DFT results

TiMg2SiO6 (space group R3, No. 146); rigid-ion Morse (force field); elastic constant C44: 56.37 GPa; Poisson's ratio (Hill average): 0.306; longitudinal speed of sound in a polycrystal: 8.741 km/s; transverse speed of sound in a polycrystal: 4.624 km/s; elastic Debye temperature: 716.5 K
Cd2BeO3 (space group Imm2, No. 44); MACE-MPA-0 (machine-learned potential); volume: 12.8 Å³/atom
InScY2N4 (space group R3m, No. 160), -3% biaxial strain in the (0001) plane; PET-OMat-S (machine-learned potential); energy relative to the unstrained cell: 29.57 meV/atom; mean in-plane stress, positive in tension: -12.30 GPa
CuNiSe2S2 (space group P2/m, No. 10), +1.5% uniaxial strain along [001]; PBE; volume: 17.8 Å³/atom
Pb10S9Se (space group C2/m, No. 12), +4.5% uniaxial strain along [001]; r2SCAN (remark: doubtful: the cell's symmetry or starting geometry may have kept it from a lower structure); mean distance to the nearest neighbour: 2.971 Å; shortest distance from S to its first shell of neighbours: 2.959 Å; longest distance from S to its first shell of neighbours: 3.055 Å
MgAg2C2O6 (space group R-3, No. 148), on the lattice of Na2MgC2O6; PBEsol; mean distance to the nearest neighbour: 1.549 Å; mean distance from the Ag site to its 6 nearest neighbours: 2.481 Å
Al3Hf3C5 (space group P63/mmc, No. 194), +0.5% biaxial strain in the (0001) plane; PBEsol; density of states within about 0.4 eV of the Fermi level: 0.084 states/eV per atom; energy relative to the unstrained cell: 0.942 meV/atom; mean in-plane stress, positive in tension: 2.541 GPa
SnSeTe, 2D slab; PBE; density of states within about 0.2 eV of the Fermi level: 0.714 states/eV per atom
SmSbTe (space group P4/nmm, No. 129), +2.25% shear strain between [110] and [001]; PBEsol; density of states within about 0.2 eV of the Fermi level: 3.118 states/eV per atom; spin polarisation near the Fermi level: 84.85 %; largest spin moment on one atom: 5.313 μB; energy relative to the unstrained cell: 0.664 meV/atom; shear stress: 0.352 GPa
Al2Ba3Si2 (space group Immm, No. 71), -1% biaxial strain in the (001) plane; PET-OMAD-S (machine-learned potential); volume: 29.8 Å³/atom; vs measured: unstrained Al2Ba3Si2 (Immm): volume 29.86 Å³/atom (diffraction)
InTh2 (space group I4/mcm, No. 140); PBEsol; volume: 29.4 Å³/atom
Se (selenium) (space group Pm-3m, No. 221); PBE; volume: 23.5 Å³/atom; vs measured: Se (P21/c): volume 28.47 Å³/atom (173 K, diffraction)
Al5GaP3As3 (space group P3m1, No. 156); LDA (remark: doubtful: it includes the strain energy of another functional's geometry); formation energy: -0.52 eV/atom
TiSi2 (titanium disilicide) (space group Fm-3m, No. 225); PBE (remark: doubtful: the cell is unstable against strain in DFT); elastic constant C11: 8.08 GPa; elastic constant C12: 127.6 GPa; elastic constant C44: -34.29 GPa
RuCoAl (space group I4mm); PET-OMat-S (machine-learned potential) (remark: without LO-TO splitting); highest zone-center phonon frequency: 332 cm-1
Al8P7As (space group Cm, No. 8); PBEsol (remark: doubtful); mean electron effective mass: 0.20 m_e
Mo6C5 (space group C2/m, No. 12), +3% uniaxial strain along [100]; PBEsol; volume: 11.2 Å³/atom
Mg2GaAlIn2O8 (space group Pm, No. 6), +3% uniaxial strain along [001]; LDA (remark: doubtful); hole mass (harmonic mean over directions): 2.429 m_e
PbGe7 (space group P3m1, No. 156); LDA; formation energy: 0.13 eV/atom
Au3Ag4In5 (space group Cm); SevenNet-0 (machine-learned potential); lowest optical phonon at the zone centre (negative if imaginary): 10.03 cm⁻¹
Zn2SnCdO4 (space group Imm2, No. 44), at 7.5 GPa; PBEsol+D3; volume: 12.6 Å³/atom
SnSiO4 (space group P-421m, No. 113); PBEsol; formation energy: -2.19 eV/atom
Mo2VWS8 (space group P-6m2, No. 187); rev-vdW-DF2; density: 5.347 g/cm³; mean distance to the nearest neighbour: 2.396 Å; lattice constant a: 3.167 Å; lattice constant c: 24.43 Å; mean distance from the V site to its 6 nearest neighbours: 2.353 Å
TaHfSi4 (space group F222, No. 22); PBE; density of states within about 0.2 eV of the Fermi level: 0.235 states/eV per atom
Ti8CN7 (space group Cmmm, No. 65), +3% biaxial strain in the (001) plane; GFN1-xTB (tight binding); volume: 9.6 Å³/atom
TaTiSi4 (space group C2/m, No. 12); PBEsol; density of states within about 0.4 eV of the Fermi level: 0.407 states/eV per atom
ZrGeSi2O8 (space group I-4, No. 82), +1.5% biaxial strain in the (001) plane, other dimensions held; SevenNet-0+D3(BJ) (machine-learned potential); energy relative to the unstrained cell: 6.784 meV/atom; mean in-plane stress, positive in tension: 7.561 GPa
ZrHfMg2O6 (space group P4/mmm, No. 123); MACE-MPA-0 (machine-learned potential); formation energy: -2.66 eV/atom
RhCuAl (space group P3m1); PBE (remark: doubtful: it includes the strain energy of another functional's geometry); formation energy: -0.27 eV/atom
Sn4S7Se (space group R3m), +0.75% uniaxial strain along [1-100]; PBE; lattice constant a: 7.571 Å; lattice constant c: 18.20 Å; density: 4.311 g/cm³; mean distance to the nearest neighbour: 2.612 Å; shortest distance from Sn to its first shell of neighbours: 2.598 Å; longest distance from Sn to its first shell of neighbours: 2.730 Å
MoTi3Si3Ge (space group Pmm2, No. 25), +2.4% biaxial strain in the (100) plane; LDA; density of states within about 0.2 eV of the Fermi level: 0.644 states/eV per atom
Ni (space group Fm-3m); r2SCAN+rVV10; elastic Debye temperature: 520.6 K; vs measured: Debye temperature 450 K (face-centered cubic, calorimetric, low-temperature specific heat)